DFT results

| formula | space group | system | theory | remark | volume [Å³ per atom] | measured |
|---|---|---|---|---|---|---|
| NaAlGa | P4/nmm | - | PBE+D3(BJ) | - | 21.0 | - |
| TiO2 (titanium(IV) oxide) | Fd-3m, #227 | -1.5% biaxial strain parallel to (001) | PBE | - | 24.5 | unstrained TiO2 (P42/mnm): volume = 10.39 Å³/atom (300 K, diffraction) |
| CuO (copper monoxide) | F-43m, #216 | - | rSCAN | - | 11.2 | CuO (C2/c): volume = 10.13 Å³/atom (diffraction) |
| BiSbSe4 | Cmcm, #63 | - | PBE | - | 37.4 | - |
| BiZn2Br | R-3m, #166 | at a pressure of 2 GPa | PET-MAD-S 1.6 (machine-learned potential) | - | 23.6 | - |
| Mo2N | P-3m1 | - | PET-MAD-S 1.6 (machine-learned potential) | - | 12.0 | Mo2N (I41/amd): volume = 11.76 Å³/atom (diffraction) |
| TiVCrN3 | P3m1 | - | SevenNet-0 (machine-learned potential) | doubtful: it relaxed to a cell whose proportions differ from the given one's by over 8% | 9.0 | - |
| PbHgSe2 | P-4m2 | - | r2SCAN | - | 34.6 | - |
| Sn2Cu2AuAg3 | Amm2, #38 | -1.5% biaxial strain parallel to (001) | rSCAN | - | 17.2 | - |
| cubic perovskite lead hafnium oxide | - | - | PET-OMat-S (machine-learned potential) | - | 14.3 | PbHfO3 (Pbam): volume = 14.10 Å³/atom (100 K, diffraction) |
| Al5CuNi2 | Pm, #6 | - | PBE | - | 13.7 | - |
| HfZrO4 (hafnium zirconate) | I41/a, #88 | - | MACE-MPA-0+D3(BJ) (machine-learned potential) | - | 11.3 | - |
| Cd4SSeTe2 | Pm, #6 | at a pressure of 2 GPa | MACE-MPA-0 (machine-learned potential) | - | 30.9 | - |
| zincblende SiGe | - | uniaxially strained by +1% along [111] | PET-OMAD-S (machine-learned potential) | - | 21.3 | - |
| AlGa4InP6 | Cm, #8 | - | PET-OMAD-S (machine-learned potential) | - | 21.0 | - |
| NiPtSi2 | Pmn21, #31 | - | SevenNet-0 (machine-learned potential) | - | 13.8 | - |
| Mg2CaAs2 | P-3m1, #164 | - | PBEsol | - | 22.9 | volume = 23.26 Å³/atom (diffraction) |
| w-indium mononitride | - | uniaxially strained by +0.8% along [0001] | PBEsol+D3(BJ) | - | 15.3 | unstrained InN (P63mc): volume = 15.39 Å³/atom (diffraction) |
| In2PAs | P-4m2, #115 | -1% biaxial strain parallel to (100) | PET-OMat-S (machine-learned potential) | - | 27.6 | - |
| AlTiO3 | R-3, #148 | - | PBEsol | - | 9.5 | - |
| W2V2Se7Te | P3m1, #156 | - | PBE+D3(BJ) | - | 20.1 | - |
| SnSi3C2Ge2 | Pmm2 | - | SCAN | - | 16.6 | - |
| BaSrTi2O6 (BST 50/50) | Pmm2, #25 | - | PET-OMAD-S+D3(BJ) (machine-learned potential) | - | 11.9 | - |
| Li5AsCl2 | R-3m, #166 | at a pressure of 6 GPa | PBEsol | - | 15.3 | - |
| BiNaLi2 | Fm-3m, #225 | - | PBE | - | 21.4 | - |
| MgKAs | P4/nmm, #129 | - | PET-OMAD-S (machine-learned potential) | - | 26.3 | - |
| ZnCd3Se2Te2 | P3m1, #156 | uniaxially strained by -3% along [0001] | PBE | - | 31.0 | - |
| TiAl (titanium monoaluminide) | P-6m2, #187 | - | EAM (force field) | - | 16.6 | - |
| NaCl-type lanthanum mononitride | - | - | PBEsol | - | 18.1 | volume = 18.30 Å³/atom (diffraction) |
| WNbS3Se | P3m1, #156 | - | PBE+D3(BJ) | - | 18.6 | - |
| Cd3S2Se | P-3m1 | +1% biaxial strain in the (10-10) plane | PET-OMat-S (machine-learned potential) | - | 22.0 | - |
| Sn3GeO8 | P3m1, #156 | - | MACE-MPA-0 (machine-learned potential) | - | 27.7 | - |